First-principles data

tetragonal ZnCd2HgSe4 (space group I-4) was studied in r2SCAN+rVV10, where its shear modulus equals 17 GPa and its Young's modulus equals 46 GPa.
Within r²SCAN, moganite (silica) is found to have a volume of 12.7 Å³ per atom. When it is measured, the volume is 12.67 Å³/atom (298 K, diffraction).
cubic In4CuPd3 (space group Im-3m) was studied in r²SCAN, where its density equals 10.13 g/cm³, its energy above competing phases equals 84 meV/atom, its cohesive energy equals 3.63 eV/atom and its states at Fermi level equals 0.25 per eV per atom.
Within vdW-DF3-opt2, 3R-molybdenum disulfide (space group R3m) is found to have a formation energy of -0.97 eV per atom. In experiments on MoS2 (P63/mmc), the formation enthalpy is -275.31 kJ/mol (298 K).
Within r²SCAN, tetragonal InY3N4 (space group I4/mmm) is found to have a formation energy of -1.43 eV per atom.
Within r²SCAN, orthorhombic lead aluminate (space group Ama2) is found to have a volume of 14.2 Å³ per atom. In experiments on it, the volume is 14.14 Å³/atom (diffraction).
Within r²SCAN, rhombohedral Ti2B2C (space group R-3m) is found to have a density of 4.68 g/cm³, a cohesive energy of 6.93 eV/atom and a states at Fermi level of 0.105 per eV per atom.
triclinic SnPt2CuO7 (space group P-1) was studied in r2SCAN+U, where its calculated band gap equals 1.07 eV.
Within Boltzmann equation in PET-OMat, on a structure that the potential relaxed and DFT didn't, rhombohedral NiHgO2 (space group R-3m) (temperature: 300, grain: 50) is found to have a mean lattice thermal conductivity in grains of 50 nm at 300 K by the Boltzmann equation in a learned potential of 8.53 W/(m K).
orthorhombic TaScB4 (space group Immm) was studied in r²SCAN, where its bulk modulus equals 260 GPa.
orthorhombic CaScO4B (space group Pnma) was studied in r²SCAN, where its calculated band gap equals 4.83 eV.
Within r²SCAN, Ni2PdSn4 (space group R-3m) is found to have a bulk modulus of 111 GPa.
Within r²SCAN, rhombohedral GaBeBO4 (space group R3) is found to have a volume of 8.9 Å³ per atom.
Within r²SCAN, the (001) surface of Ni3Ge4 (space group C2/m) (no spin) is found to have a surface energy of 1.27 J/m².
Within HSE06 with spin-orbit coupling, SnSiTe2 (space group Cm) is found to have a calculated band gap of 0.28 eV.
YSbS3 (space group Pnma) was studied in HSE06+D3, where its volume equals 21.6 Å³ per atom.
Within a learned potential, harmonic, on a structure that the potential relaxed and DFT didn't, orthorhombic IrScGe (space group Pnma) (element: Ge) is found to have a lowest optical phonon at Γ (negative if imaginary) by a learned potential of 87 cm⁻¹, a highest phonon at Γ without the LO shift by a learned potential of 304 cm⁻¹, a lowest phonon among the waves that double the cell (negative if imaginary) by a learned potential of 59 cm⁻¹, a most imaginary phonon (negative, or 0 if there is none) by a learned potential of 0 cm⁻¹, a top of the phonon spectrum by a learned potential of 322 cm⁻¹ and a mean phonon frequency by a learned potential of 185 cm⁻¹.
Within anisotropic Eliashberg theory in r2SCAN, tetragonal SnNb4Te (space group P4mm) is found to have a superconducting temperature by anisotropic Eliashberg theory in r2SCAN of 5.3 K.
Within r²SCAN, monoclinic KGeNbO5 (space group P21/c) is found to have a volume of 13.8 Å³ per atom.
hexagonal CoBe2CuO4 (space group P63/mmc) was studied in r2SCAN+U, where its magnetic moment equals 0.00 μB per atom.
rhombohedral FeBeZn2Si2O8 (space group R3) was studied in r2SCAN+U, quasi-harmonic to first order, where its mean linear thermal expansion at 300 K by r2SCAN+U equals 1.8 10⁻⁶/K, its mean linear thermal expansion from 300 to 1000 K by r2SCAN+U equals 3.5 10⁻⁶/K, its mean Grüneisen parameter at 300 K by r2SCAN+U equals 0.29 and its thermal pressure coefficient at 300 K by r2SCAN+U equals 0.70 MPa/K.
Within r²SCAN, SrNi2As4 (space group I4/mmm) is found to have a density of 5.85 g/cm³, an energy above competing phases of 117 meV/atom, a cohesive energy of 3.69 eV/atom and a states at Fermi level of 0.34 per eV per atom.
monoclinic Ag2Ni3Mn3FePtAs2O24P4 (space group C2) (temperature: 300) was studied in r2SCAN+U (remark: without scattering by spins), where its lattice thermal conductivity in its best direction at 300 K by the Boltzmann equation in r2SCAN+U equals 1.37 W/(m K), its mean lattice thermal conductivity with one isotope of each element at 300 K by the Boltzmann equation in r2SCAN+U equals 1.24 W/(m K), its lattice thermal conductivity along a at 300 K by the Boltzmann equation in r2SCAN+U equals 1.36 W/(m K), its lattice thermal conductivity along b at 300 K by the Boltzmann equation in r2SCAN+U equals 1.09 W/(m K) and its lattice thermal conductivity along c at 300 K by the Boltzmann equation in r2SCAN+U equals 1.26 W/(m K).
Within HSE, trigonal MoW2S6 (space group P3m1) is found to have a calculated least direct gap of 1.92 eV and a calculated band gap with spin-orbit coupling of 1.26 eV.
rhombohedral BiAl2In3Sb4 (space group R3m) was studied in HSE06+D3, where its magnetic moment equals 0.00 μB per atom.
Within r²SCAN, triclinic Pd3Ca6SrO12(1-10) surface (space group P1) (remark: may be polar) is found to have a surface energy of 1.12 J/m².
Within r²SCAN, orthorhombic NiFe2 (space group Immm) is found to have a bulk modulus of 187 GPa. In experiments on NiFe2 (alloy, Fm-3m), the bulk modulus is 101.6 GPa (298 K, adiabatic).
monoclinic Ti2MnCu2O8 (space group C2) was studied in r2SCAN+U, where its shear modulus equals 69 GPa and its Young's modulus equals 178 GPa.
tetragonal Cu2KSe2(103) surface (space group I4/mmm) was studied in r2SCAN+rVV10, where its work function equals 4.56 eV.
Within r²SCAN, tetragonal Zn3CuPd5 (space group I4mm) is found to have a density of 10.54 g/cm³, an energy above competing phases of 9 meV/atom, a cohesive energy of 3.67 eV/atom and a states at Fermi level of 0.23 per eV per atom.
monoclinic Co4W2Ti2CaNaGeAs5 (space group Pm) was studied in r²SCAN, where its volume equals 17.3 Å³ per atom.
Within r²SCAN, Ti2WTl (space group Fm-3m) is found to have a density of 11.59 g/cm³, an energy above competing phases of 169 meV/atom, a cohesive energy of 4.75 eV/atom and a states at Fermi level of 0.68 per eV per atom.